Crystal & Symmetry & System & Method & Remark & Result & measured \\
\hline
Ag$_2$BaS$_4$Si & I222 & - & optB88-vdW & - & theoretical band gap 0.86 eV & Ag2BaS4Si (tetragonal, I-42m): band gap = 2.2 eV \\
SnSb2O6 & C2/c & - & DFT-r2SCAN & - & volume 12.8 Å³/atom & - \\
HfS$_3$TeZr & Cm & - & vdW-DF2 & - & theoretical smallest direct gap 0.320 eV & - \\
CaPb$_2$S$_3$SrTe & Pm & - & r2SCAN+rVV10 & - & theoretical band gap 1.94 eV & - \\
antifluorite Mg$_2$Si & - & at a pressure of 6 GPa & DFT-PBEsol & - & volume 19.3 Å³/atom & Mg2Si (Fm-3m) at ambient pressure: volume = 21.34 Å³/atom (diffraction) \\
InLiS$_2$ & R$\bar{3}$m & - & DFT-r2SCAN & - & theoretical band gap 2.16 eV & InLiS2 (orthorhombic wurtzite-type (beta-NaFeO2 type), Pna21): band gap = 3.72 eV (single crystal, 80 K, optical absorption edge) \\
GeInRu$_3$Si & I4/mmm & - & PET-OMat-S (machine-learned potential) & - & shear modulus (Hill average) 65.11 GPa; Young's modulus (Hill average) 175.4 GPa; elastic constant C11 289.0 GPa; elastic constant C12 179.8 GPa; elastic constant C13 118.6 GPa; elastic constant C33 305.2 GPa & - \\
Ca2MgNBi & P4/mmm & - & WC & - & volume 20.9 Å³/atom & - \\
CuGaMg$_2$Sr & I4mm & - & DFT-r2SCAN & - & resistivity times mean free path, ρλ (along c) 11.14 10⁻¹⁶ Ω m² & - \\
Ba$_4$SeTe$_3$ & Pmmm & (001) plane strained biaxially by -2.4% & DFT-PBEsol & - & volume 39.0 Å³/atom & - \\
wurtzite-stannite Cu$_2$MgS$_4$Si & - & -3.6% (010) biaxial strain, out-of-plane dimension fixed & DFT-PBEsol & without LO-TO splitting & highest zone-center phonon 554 cm-1 & - \\
Ca$_2$RuZn$_3$ & R$\bar{3}$m & - & r2SCAN+D3(BJ) & - & theoretical band gap 0.00 eV & - \\